First-principles data

Formula  Symmetry  System  observed  Theory  Remark  Result
monoclinic ordered Ta0.5Nb0.5As0.25P0.75  C2  ε_[100] = -1%, uniaxial  -  r2SCAN  -  unit-cell edge length a 4.706 angstrom; b 11.55 angstrom; c-axis length 4.754 angstrom; mass per unit volume 9.196 g/cm^3; avg. NN distance rNN 2.530 angstrom; shortest P–neighbor distance in the first coordination shell 2.517 angstrom
orthorhombic zirconium orthosilicate (ZrSiO4)  Cmmm  -  ZrSiO4 (phase not stated): static permittivity = 12.6 (at 1 MHz)  PBE  -  static relative permittivity 33.5
rhombohedral AgBiPI  R3m  -  -  r²SCAN+D4  -  frequency of the lowest Γ-point optical mode (negative values denote imaginary frequencies) 45.16 cm⁻¹
rhombohedral RbTlO2  R-3m  -  -  HSE06@PBE  -  theoretical direct gap Eg,dir 2.195 eV
ordered PtSe0.25S1.75  -  sheet, in-plane εxx = εyy = +2%  -  r2SCAN  doubtful  electron affinity 4.80 eV
rhombohedral ordered Mg0.5Zn0.5SiO3  R3  ε_[11-20] = -3.6%, uniaxial  -  HSE06  -  theoretical direct gap Eg,dir 6.817 eV
tetragonal Sn3CdO4  P4mm  -  -  PBE+D3(BJ)  -  V/N 16.9 Å3/atom
rhombohedral NaCd4P3  R-3m  -  -  PBEsol  -  formation energy per atom -0.15 eV atom⁻¹
CuO  -  sheet, -1.2% uniaxial strain in its plane, at right angles to a shortest lattice vector  -  MACE-MPA-0 (machine-learned potential)  doubtful  energy difference ΔE with respect to the unstrained lattice 1.340 meV atom⁻¹; 2D uniaxial stress σ (positive in tension) -0.954 N/m
ZrSi5C4Ge2  R3  -  -  r2SCAN  -  theoretical energy gap 0.77 eV
tetragonal Na3Fe2F7  I4/mmm  -  -  PBE+U  -  unit-cell edge length a 4.173 angstrom; c-axis length 19.48 angstrom
tellurium-I  -  -  a = 4.46, c = 5.95 Å (trigonal), density = 6.24 g/cm³ (hexagonal (trigonal symmetry), 298 K)  PBEsol  -  unit-cell edge length a 4.297 angstrom; c-axis length 5.950 angstrom; mass per unit volume 6.681 g/cm^3; avg. NN distance rNN 2.904 angstrom; shortest Te–neighbor distance in the first coordination shell 2.904 angstrom; longest Te–X distance (X = first-shell neighbor) 2.904 angstrom
rhombohedral ordered Na0.5Li0.5BiO3  R3  -  -  MACE-MPA-0 (machine-learned potential)  -  V/N 13.1 Å3/atom
trigonal ordered WS1.5Se0.5  P-3m1  -  -  PBE0@PBE  -  theoretical energy gap 1.69 eV
CuTe2Br  -  sheet  -  PBEsol  -  avg. NN distance rNN 2.472 angstrom; thickness excluding van der Waals radii 3.059 angstrom; unit-cell edge length a 5.136 angstrom; b 8.103 angstrom; avg. NN distance at the Br site (2 neighbors) 2.433 angstrom
PtFe  R-3m  -3% biaxial strain in the (0001) plane  unstrained PtFe (P4/mmm): ordered moment = 2.8 μB (for Fe)  optB86b-vdW  not the ground state  mean density of states in a window of roughly ±0.4 eV centred on EF 1.222 states/eV per atom; maximum site-projected spin moment 2.228 μB